Computed values

1. Ta3MoW4 in Cmmm: optB88-vdW DOS within ~0.2 eV of EF 0.476 states/eV per atom
2. Nb9FeRu2 in C2/m, monoclinic: LDA cell volume per atom 15.8 Å^3/atom
3. LaCuO3 in R-3c, -1.5% biaxial strain in the (10-10) plane: PBEsol+DMFT largest lasting magnetic moment of any d shell in the paramagnetic regime 0.106 μ_B, max. instantaneous d moment 0.940 μ_B, QP mass enhancement 1.310
4. SrAlSi in Cmcm, orthorhombic: revTPSS DOS within ~0.2 eV of EF 0.500 states/eV per atom
5. MgAuZn2 in P4/mmm, tetragonal: MS2 (remark: doubtful: it includes the strain energy of another functional's geometry) ΔHf -0.24 eV/atom
6. cubic CdS in F-43m, cubic: QSGW computed Eg^dir 2.636 eV [expt.: band gap = 2.4 eV (sphalerite)]
7. Pb6S2TeSe3 in Amm2, orthorhombic: PBEsol (remark: doubtful: the cell and its end members may not have kept one structure) mixing energy relative to Pb3SSe2 and Pb3STe2 in the I4/mmm structure 13.31 meV/atom
8. AlB2-type ScZn2: PBEsol ΔHf -0.38 eV/atom
9. Ag2CO3 in P21/m, at 12 GPa: PBEsol cell volume per atom 10.6 Å^3/atom [expt.: Ag2CO3 (P21/m) at ambient pressure: volume = 12.57 Å³/atom (diffraction)]
10. InSbS3 in C2/m: PET-OMAD-S+D3(BJ) (machine-learned potential) (remark: without LO-TO splitting) highest phonon wavenumber at q = 0 (without LO–TO splitting) 315 cm-1
11. Zr2CAs in R3m, rhombohedral, on the lattice of Ti2CAs: r2SCAN electrical resistivity at 300 K 28.0 μΩ·cm
12. PtAg3 in Pm-3m, +1% biaxial strain in the (111) plane: PET-OMAD-S (machine-learned potential) cell volume per atom 16.2 Å^3/atom